* La2GaFeO6 (R-3, rhombohedral): r²SCAN+rVV10 (remark: not the ground state) largest spin moment on one atom 4.029 μB
* K2CdBr2Cl2 (C2/m, monoclinic): DFT-PBEsol (remark: doubtful) hole mass (harmonic mean over directions) 1.321 m_e
* cassiterite (tin(IV) oxide), -2% uniaxial strain along [001]: DFT-PBEsol volume 12.1 Å³/atom; vs observed: unstrained SnO2 (P42/mnm): volume = 11.92 Å³/atom (diffraction)
* MgZn3SeTe3 (R3m, rhombohedral): PET-MAD-S 1.6+D3(BJ) (machine-learned potential) volume 27.5 Å³/atom
* Sr2CaPbTe4 (P2/m, monoclinic): DFT-PBEsol calculated band gap 1.93 eV
* K2Mg2SbP (P4mm, tetragonal), 1 + 1 superlattice: PET-OMAD-S (machine-learned potential) formation energy -0.61 eV/atom
* B1 baria, -0.5% biaxial strain in the (001) plane: DFT (LDA) calculated smallest direct gap 1.651 eV; vs observed: unstrained BaO (NaCl type, Fm-3m): smallest direct gap = 3.98 eV (single crystal, 2 K, direct gap at X point)
* AgPd (P4/nmm, tetragonal), 4 + 4 superlattice: DFT-r2SCAN volume 16.0 Å³/atom
* yttrium pentaphosphide (P21/m, monoclinic): DFT-HSE06 lowest optical phonon at the zone centre (negative if imaginary) 106.7 cm⁻¹
* CdHgZn3S5 (R3m, rhombohedral): DFT-PBEsol (remark: doubtful) mean electronic relative permittivity 6.977, long-wavelength refractive index (mean over directions) 2.642
* GeSnSSe (Cm): DFT-r2SCAN calculated band gap 0.65 eV
* HfIr (P4/mmm, tetragonal): r²SCAN-L formation energy -0.94 eV/atom; vs observed: HfIr (phase not stated): formation enthalpy = -196.1 kJ/mol (crystal structure not reported)
* IrCoSi2 (P21, monoclinic): DFT-PBEsol bulk modulus 259 GPa
* ZrAg5O3 (P31m): DFT-r2SCAN volume 15.3 Å³/atom
* Mg4ZnCdSe6 (C2/m, monoclinic): DFT-PBEsol (remark: without LO-TO splitting) highest zone-center phonon frequency 316 cm-1
* Ta5Mo (P-3m1, trigonal): HSE03 lowest optical phonon at the zone centre (negative if imaginary) 104.1 cm⁻¹